DFT results

| Compound | Symmetry | Functional | Computed smallest direct gap [eV] | expt. |
|---|---|---|---|---|
| Bi2Ga4O9 | Pbam | r²SCAN | 3.46 | band gap 2.75 eV (powder) |